First-principles data

Task: estimate the PET-OMat-S+D3(BJ) (machine-learned potential) result for ordered Cd0.25Hg0.25Zn0.5Se0.5Te0.5 (#25) (1/1 superlattice).
Answer: atomic volume 28.5 Å3/atom

Task: estimate the DFT-PBEsol result for AgAuO4TlY (#156) (1/1 superlattice).
Answer: atomic volume 16.2 Å3/atom

Task: estimate the MACE-MPA-0 (machine-learned potential) result for Al2BiIn2P2Sb (#6) (3/3 superlattice).
Answer: atomic volume 28.0 Å3/atom

Task: estimate the DFT-PBEsol result for ordered In0.5Ga0.5P0.5Sb0.5 (#156).
Answer: atomic volume 27.0 Å3/atom

Q: What does CHGNet 0.3.0 (machine-learned potential) give for siderite (FeCO3) (R-3c)?
A: The atomic volume is 10.2 Å3/atom.
Experiment gives FeCO3 (R-3c) a volume of 9.77 Å³/atom (diffraction).

Q: What does DFT-PBEsol give for AsB4PSb2 (#160) (1/1 superlattice)?
A: The atomic volume is 15.2 Å3/atom.

Q: What does DFT (r2SCAN) give for BrCsI2Sn perovskite (#123)?
A: The atomic volume is 45.7 Å3/atom.

Task: estimate the Stillinger-Weber (force field) result for Cd3S2Se2Te2Zn3 (#7) (2/2 superlattice).
Answer: atomic volume 26.0 Å3/atom

Task: estimate the DFT (LDA) result for CNNbTa (#25) (1/1 superlattice).
Answer: atomic volume 10.9 Å3/atom

Task: estimate the PET-OMat-S (machine-learned potential) result for CoPd (P-3m1) (3 + 3 superlattice).
Answer: atomic volume 13.3 Å3/atom

Task: estimate the DFT-PBEsol result for NaCl-type GdN.
Answer: atomic volume 14.9 Å3/atom
As measured, it has a volume of 15.62 Å³/atom (diffraction).

Task: estimate the Stillinger-Weber (force field) result for Cd3SSe2 (#44).
Answer: atomic volume 26.7 Å3/atom

Q: What does DFT (LDA) give for ordered Cs0.25K0.25Na0.5Au (#47) (1/1 superlattice)?
A: The atomic volume is 24.4 Å3/atom.

Task: estimate the MACE-MPA-0+D3(BJ) (machine-learned potential) result for 3R-MoSe2 (R3m).
Answer: atomic volume 20.2 Å3/atom

Task: estimate the DFT-PBEsol result for AlIn2PSb2 (#119).
Answer: atomic volume 29.5 Å3/atom

Task: estimate the DFT-PBEsol result for ordered CdTe0.5Se0.5 (#186).
Answer: atomic volume 31.2 Å3/atom

Task: estimate the rev-vdW-DF2 result for WN (P63/mmc).
Answer: atomic volume 10.1 Å3/atom
Measurements on WN (P-6m2) find a volume of 10.23 Å³/atom (diffraction).

Task: estimate the SevenNet-l3i5 (machine-learned potential) result for ordered MgTe0.5Se0.5 (#123) (3/3 superlattice).
Answer: atomic volume 23.9 Å3/atom

Q: What does SevenNet-l3i5 (machine-learned potential) give for Cu2GaO4Sc (#164) (1/1 superlattice)?
A: The atomic volume is 12.2 Å3/atom.

Task: estimate the MACE-MPA-0 (machine-learned potential) result for α-cristobalite AlO4P.
Answer: atomic volume 16.0 Å3/atom
Experiment gives AlO4P (P3121) a volume of 12.89 Å³/atom (diffraction).

Task: estimate the MACE-MPA-0 (machine-learned potential) result for ordered LaBr1.5Cl1.5 (#174) (3/3 superlattice).
Answer: atomic volume 29.8 Å3/atom

Task: estimate the DFT-PBEsol result for MnFeCo2Pd2Ni2 (Pmmm) (1 + 1 superlattice).
Answer: atomic volume 11.9 Å3/atom

Q: What does DFT-PBE give for ordered Hf0.5Zr0.5TiN (#4) (2/2 superlattice)?
A: The atomic volume is 14.2 Å3/atom.

Task: estimate the DFT-PBEsol result for ordered Sc0.5Al0.5BN2 (#156) (2/2 superlattice).
Answer: atomic volume 9.0 Å3/atom

Task: estimate the DFT (r2SCAN) result for CSiSn2 (#115).
Answer: atomic volume 21.3 Å3/atom

Q: What does DFT-PBEsol give for AgAu (#129) (2/2 superlattice)?
A: The atomic volume is 16.8 Å3/atom.

Task: estimate the DFT (r2SCAN) result for Mg3S2Se4Zn3 (#31) (2/2 superlattice).
Answer: atomic volume 23.2 Å3/atom

Q: What does PBE+D2 give for AgCo (#187)?
A: The atomic volume is 14.1 Å3/atom.

Task: estimate the DFT-PBEsol result for BaNbO6SrTi (#123) (2/2 superlattice).
Answer: atomic volume 12.8 Å3/atom

Task: estimate the PET-OMAD-S (machine-learned potential) result for AlBIn2N4 (#156) (2/2 superlattice).
Answer: atomic volume 11.8 Å3/atom

Q: What does WC give for MgCdO2 (P-4m2)?
A: The atomic volume is 14.1 Å3/atom.

Task: estimate the DFT-PBEsol result for MgZnCd2Te4 (Pmm2) (1 + 1 superlattice).
Answer: atomic volume 32.4 Å3/atom